According to GGA-PBEsol, Al3BN4 (space group P-43m, no. 215) has a mean atomic volume of 9.2 A^3/atom.
Measurements on unstrained Li3Au (Fm-3m) find a volume of 15.64 Å³/atom (diffraction). At the GGA-PBE level, Li3Au (space group Fm-3m, no. 225) (-3% uniaxial strain along [001]) shows a mean atomic volume of 15.4 A^3/atom.
According to DFT-LDA, Ni3Pb (space group Pm-3m, no. 221) has a mean atomic volume of 12.7 A^3/atom.
Experiment gives unstrained Na2HgO2 (I4/mmm) a volume of 15.49 Å³/atom (diffraction). According to r²SCAN, Na2HgO2 (space group I4/mmm) (-4.5% biaxial strain in the (001) plane) has a mean atomic volume of 14.1 A^3/atom.
At the GGA-PBE level, IrRh (space group P4/mmm, no. 123) shows a mean atomic volume of 14.3 A^3/atom.
At the GGA-PBEsol level, ordered Cd0.5Zn0.5S0.5Se0.5 (space group R3m, no. 160) shows a mean atomic volume of 23.5 A^3/atom.
In the lab, BeO (P63mc) shows a volume of 6.90 Å³/atom (diffraction). According to GGA-PBEsol, beryllia (space group Fm-3m, no. 225) has a mean atomic volume of 5.9 A^3/atom.
In the lab, unstrained InP (F-43m) shows a volume of 25.41 Å³/atom (diffraction). At the GGA-PBE level, zinc-blende InP (space group F-43m) (-1.2% uniaxial strain along [111]) shows a mean atomic volume of 26.3 A^3/atom.
Experiment gives Li2O (Fm-3m) a volume of 8.19 Å³/atom (diffraction). At the GGA-PBE level, Li2O (space group Fm-3m) shows a mean atomic volume of 8.3 A^3/atom.
Experiment gives LiIO3 (P63) a volume of 13.44 Å³/atom (diffraction). At the PET-OMAD-S (machine-learned potential) level, hexagonal lithium iodate shows a mean atomic volume of 12.6 A^3/atom.
According to r²SCAN, Hf2Ge (space group I4/mcm, no. 140) has a mean atomic volume of 19.2 A^3/atom.
According to PBE+D3(BJ), B2NP (space group Cm) (+1.5% uniaxial strain along [010]) has a mean atomic volume of 9.7 A^3/atom.
Experimentally, In (I4/mmm) has a volume of 25.49 Å³/atom (diffraction). At the PW91 level, indium metal (space group I4/mmm, no. 139) shows a mean atomic volume of 27.5 A^3/atom.
In experiments on ZnSe (P63mc), the volume is 22.39 Å³/atom (diffraction). According to PET-OMat-S (machine-learned potential), wurtzite zinc(II) selenide (space group P6_3mc, no. 186) has a mean atomic volume of 23.6 A^3/atom.
At the LAK level, MgCdTe2 (space group P-4m2) shows a mean atomic volume of 36.0 A^3/atom.
Experiment gives LaS (Fm-3m) a volume of 24.24 Å³/atom (diffraction). According to RPBE, rock-salt lanthanum monosulphide has a mean atomic volume of 26.3 A^3/atom.
As measured, ScAuSn (F-43m) has a volume of 22.04 Å³/atom (diffraction). At the PET-OMAD-S (machine-learned potential) level, half-Heusler ScAuSn shows a mean atomic volume of 22.0 A^3/atom.
When MgS (Fm-3m) is measured, the volume is 17.61 Å³/atom (diffraction). At the SevenNet-0 (machine-learned potential) level, rock-salt MgS (space group Fm-3m) shows a mean atomic volume of 17.8 A^3/atom.
According to GGA-PBEsol, zinc-blende aluminium phosphide (+3% biaxial strain in the (001) plane) has a mean atomic volume of 21.0 A^3/atom.
According to EAM (force field), Cu2Al3 (space group P-3m1) (+2% biaxial strain in the (0001) plane) has a mean atomic volume of 14.1 A^3/atom.
According to r²SCAN, KTaS3 (space group Pm-3m, no. 221) has a mean atomic volume of 22.7 A^3/atom.
At the r2SCAN+D3(BJ) level, GaAl2P3 (space group P3m1, no. 156) shows a mean atomic volume of 20.2 A^3/atom.
At the GGA-PBEsol level, half-Heusler ScNiSb (space group F-43m, no. 216) (+0.5% biaxial strain in the (111) plane) shows a mean atomic volume of 18.4 A^3/atom.
Experimentally, LiCu2Ge (Fm-3m) has a volume of 12.78 Å³/atom (diffraction). According to r²SCAN, LiCu2Ge (space group Fm-3m) has a mean atomic volume of 12.5 A^3/atom.
According to r2SCAN+rVV10, Al2NP (space group R3m, no. 160) has a mean atomic volume of 14.9 A^3/atom.
According to r²SCAN, TaZrC2 (space group I4_1/amd, no. 141) has a mean atomic volume of 12.0 A^3/atom.
Experimentally, unstrained TiCu (P4/nmm) has a volume of 14.22 Å³/atom (diffraction). At the SevenNet-0 (machine-learned potential) level, γ-TiCu (space group P4/nmm) (-2.4% biaxial strain in the (110) plane) shows a mean atomic volume of 14.1 A^3/atom.
Measurements on MoP (P-6m2) find a volume of 14.35 Å³/atom (diffraction). At the GGA-PBE level, WC-type molybdenum monophosphide shows a mean atomic volume of 14.6 A^3/atom.
At the SCAN level, HfSiC2 (space group R3m) (-1.2% biaxial strain in the (0001) plane) shows a mean atomic volume of 12.8 A^3/atom.
When LaSb (Fm-3m) is measured, the volume is 34.17 Å³/atom (diffraction). According to GGA-PBE, B1 lanthanum monoantimonide has a mean atomic volume of 35.1 A^3/atom.
In the lab, unstrained GaP (F-43m) shows a volume of 20.24 Å³/atom (diffraction). At the r²SCAN level, zinc-blende gallium(III) phosphide (-0.5% biaxial strain in the (001) plane) shows a mean atomic volume of 20.1 A^3/atom.
When KZnF3 (Pm-3m) at ambient pressure is measured, the volume is 13.29 Å³/atom (diffraction). At the r²SCAN level, perovskite KZnF3 (space group Pm-3m) (at 3 GPa) shows a mean atomic volume of 12.9 A^3/atom.